Calculations on O$_{3}$PbSi (space group No. 82) with DFT-r2SCAN yield a net magnetic moment μ of 0.00 Bohr magnetons per atom. With r2SCAN+rVV10, we obtain for CK$_{2}$N$_{2}$ (space group No. 12) a net magnetic moment μ of 0.00 Bohr magnetons per atom. Calculations on Z-phase CrNNb with DFT-r2SCAN yield a crystal density of 7.78 g/cc, an energy relative to competing phases of 65 meV per atom, an E$_{coh}$ per atom of 5.73 eV atom⁻¹ and a density of states at the Fermi level of 0.41 per eV per atom. Calculations on HfMo$_{4}$Si$_{3}$ (space group No. 140) with DFT-PBE yield an elastic shear modulus of 91 GPa and a Young's modulus of elasticity of 239 GPa. Calculations on Ge$_{3}$Ti$_{5}$ (space group No. 193) with DFT-r2SCAN yield a net magnetic moment μ of 0.00 Bohr magnetons per atom. With r2SCAN+U, we obtain for KCoIO6 (space group C2221) (remark: the magnetic order is undecided) a net magnetic moment μ of 0.11 Bohr magnetons per atom. With DFT-r2SCAN, we obtain for Li$_{7}$NOTe (space group No. 46) a computed bandgap of 3.28 eV. With r2SCAN+rVV10, we obtain for Br$_{6}$Cs$_{2}$NaSb (space group No. 225) a heat of formation of -1.50 eV atom⁻¹. With DFT-r2SCAN, we obtain for Tl4BaSCl4 (space group I4/m) a heat of formation of -1.45 eV atom⁻¹. With DFT-PBE, we obtain for Cl$_{2}$Fe$_{2}$O$_{5}$Sr$_{3}$ (space group No. 139) a maximum local magnetic moment of 3.67 μ_B and a magnetisation μ$_{0M}$ of 0.60 T. In experiments on it, the ordered moment is 4.4 μB (for Fe, at a low temperature, by neutron diffraction, on a powder). With r2SCAN+U, we obtain for Fe$_{2}$Li$_{5}$O$_{7}$ (space group No. 9) a net magnetic moment μ of 0.00 Bohr magnetons per atom. Calculations on CrSnS2Cl (space group Pnma) with DFT-PBE yield a crystal density of 4.06 g/cc, an energy relative to competing phases of 59 meV per atom and an E$_{coh}$ per atom of 3.68 eV atom⁻¹. With DFT-r2SCAN, we obtain for BLaPt$_{3}$ (space group No. 99) an average volume per atom of 16.8 Å3/atom. With r2SCAN+rVV10, we obtain for As$_{2}$KRh$_{2}$ (space group No. 139) an average volume per atom of 20.9 Å3/atom. With PBE with spin-orbit coupling, by independent particles and with the shift to HSE06's gap, at long wavelengths, we obtain for Mg2ZrI6 (space group P3m1) (gap: HSE06, wavelength: 589, thickness: 500) a long-wavelength refractive index (IPA + SOC) of 2.74 and a Δn(ω→0) (IPA+SOC) of 0.589. With r2SCAN+U+rVV10, we obtain for I$_{8}$K$_{2}$Mn$_{3}$ (space group No. 166) an energy lowering from the trial's own spin structure to the most stable one found, whether collinear or non-collinear of 0.0 meV per magnetic atom, a stabilisation energy of non-collinear magnetic order at fixed crystal structure of 0.0 meV per magnetic atom, an E(lowest collinear) − E(noncollinear) of 0.0 meV per magnetic atom, an E(lowest coplanar or collinear) − E(noncoplanar) of 0.0 meV per magnetic atom, a stabilisation of the most favourable collinear or non-collinear magnetic structure with respect to FM of 0.0 meV per magnetic atom and a μ₀M (noncollinearity allowed) of 0.35 T. With DD-RSH-CAM with spin-orbit coupling, we obtain for BiSbS2Cl2 (space group Pmc21) a computed bandgap of 2.11 eV. Calculations on Cu$_{4}$Mn$_{3}$O$_{8}$ (space group No. 10) with DFT-PBEsol yield an average volume per atom of 11.7 Å3/atom. With DFT-HSE06, we obtain for LiO$_{3}$Sb (space group No. 148) a computed bandgap of 4.59 eV. With DFT-PBE, we obtain for Hf$_{2}$InPt$_{2}$ (space group No. 127) a heat of formation of -0.91 eV atom⁻¹. Calculations on InMo$_{6}$S$_{8}$ (space group No. 148) with DFT-r2SCAN yield an average volume per atom of 18.6 Å3/atom. Calculations on CdGeP$_{2}$ (space group No. 115) with DFT-HSE06 yield a computed bandgap of 0.47 eV. As measured, CdGeP2 (I-42d) has a band gap of 1.8 eV (0 K). Calculations on Bi$_{2}$MnO$_{6}$ (space group No. 162) with r2SCAN+rVV10 yield a crystal density of 8.49 g/cc, an energy relative to competing phases of 329 meV per atom, an E$_{coh}$ per atom of 4.03 eV atom⁻¹ and a density of states at the Fermi level of 0.26 per eV per atom. Calculations on Li$_{2}$O (space group No. 63) with DFT-HSE06 yield a computed bandgap of 5.91 eV. Experimentally, Li2O (Fm-3m) has a band gap of 8.0 eV (single crystal). With r2SCAN+rVV10, we obtain for BrCl$_{2}$CsCu (space group No. 140) a crystal density of 4.27 g/cc, an energy relative to competing phases of -1 meV per atom, an E$_{coh}$ per atom of 3.16 eV atom⁻¹ and a density of states at the Fermi level of 0.14 per eV per atom. Calculations on Cr$_{2}$F$_{5}$O (space group No. 43) with r2SCAN+rVV10 yield a computed smallest direct band-gap energy E$_{g}$,dir of 1.03 eV. With DFT-PBE, we obtain for Ta4VSi3 (space group I4/mcm) a crystal density of 11.56 g/cc, an energy relative to competing phases of -27 meV per atom, an E$_{coh}$ per atom of 7.09 eV atom⁻¹ and a density of states at the Fermi level of 0.43 per eV per atom. With DFT-HSE06, we obtain for ordered Rb$_{0.75}$K$_{1.25}$O (space group No. 215) a computed smallest direct band-gap energy E$_{g}$,dir of 2.90 eV. Calculations on CdN$_{3}$PZn (space group No. 9) with HSEsol yield a computed smallest direct band-gap energy E$_{g}$,dir of 3.96 eV, a crystal density of 6.18 g/cc and an energy relative to competing phases of 42 meV per atom. With DFT-r2SCAN, we obtain for Cu$_{2}$MgSc$_{2}$ (space group No. 12) (no spin) a bulk modulus B of 65 GPa. Calculations on AgCsSe (space group No. 129) with DFT-HSE06 yield a computed bandgap of 1.61 eV. Calculations on AgF$_{5}$ (space group No. 14) with DFT-PBE yield a computed bandgap of 0.68 eV.